First-principles data

r2SCAN predicts that a neutral Pd interstitial in La2Pd6Sn [P-3] (27-atom cell) has a largest displacement magnitude among host-lattice atoms of 0.572 Å.
HISS predicts that the (010) surface of ordered Cd0.75Zn0.25Se0.75Te0.25 [Cm] (6.4 Å thick) has an electron affinity of 3.55 eV.
r2SCAN+D3(BJ) predicts that a sheet of Hf2Sn3S9Se [Cm] (1 layer) has an electron affinity of 5.26 eV.
HSE06 gives a neutral Na-on-Pd antisite in a sheet of Na2PdCl6 (36-atom cell) a calculated largest eigenvalue gap in the neighborhood of the Fermi level of 1.986 eV, a calculated energy gap between occupied and unoccupied states of 0.145 eV, a M_tot per cell of 3 μB and a highest spin moment of any atom of 0.457 μB.
Experimentally, Rb (phase not stated) has a work function of 2.16 eV (polycrystal, averaged literature data). LDA+SOC gives the (001) surface of Rb [I4/mmm] (16.0 Å film) an electron work function of 2.26 eV.
SG4 gives Cu substituting for Mg (site 1 of 2) in Mg3HfZr12 [P4/mmm] (1 in 6) (remark: doubtful: it includes the strain energy of another functional's geometry) a substitutional energy of 0.21 eV.
Measurements on bulk AgAlO2 (Pna21) find a band gap of 2.83 eV. PBEsol gives the (100) surface of orthorhombic AgAlO2 (8.0 Å thick) a calculated energy gap of 0.92 eV.
r2SCAN predicts that a neutral O vacancy (site 5 of 8) in ordered Sn0.75Ge0.25O2 [Cm] (36-atom supercell) has a calculated largest eigenvalue gap in the neighborhood of the Fermi level of 1.849 eV and a calculated energy gap between occupied and unoccupied states of 1.849 eV.